Calculated properties

Within PBE, MnCoAs (space group Pnma) is found to have a volume per atom of 13 Å^3/atom.

Within r2SCAN, BaZnOS (space group Cmcm) is found to have a net spin moment of 0.0 μB per atom.

Ba2In4Ga2S11 (space group P1) was studied in HSE06, where its calculated Eg^dir equals 2.88 eV.

MnSiN2 (space group I-42d) was studied in r2SCAN, where its calculated band-gap energy equals 2.3 eV. In experiments on MnSiN2 (Pna21), the band gap is 3.5 eV (powder, diffuse reflectance).

ThFe2B2 (space group I4/mmm) was studied in r2SCAN, where its formation energy per atom equals -0.3 eV/atom.

Mg2Cd2SeS3 (space group P-4m2) (ion: Mg, by: vacancy, directions: 1) was studied in r²SCAN+rVV10 (on a learned potential's structures, which DFT didn't relax again where its forces were small, with any size correction from that potential's own relaxations), where its V_Mg hopping barrier E_mig for the easiest percolating pathway equals 0.61 eV.

Cs2NaHoI6 (space group I4/m) was studied in HSE06 (remark: 4f levels left out), where its calculated Eg^dir equals 4.47 eV.

Li4Mo5O10 (space group C2/m) was studied in r²SCAN+U, where its volume per atom equals 11 Å^3/atom.